Simulation summary

Crystal & Functional & Volume [Å³/atom] & experimental value \\
\hline
rutile-type O2Zr & PBE & 13 & O2Zr (P21/c): volume 11.73 Å³/atom (298 K, diffraction) \\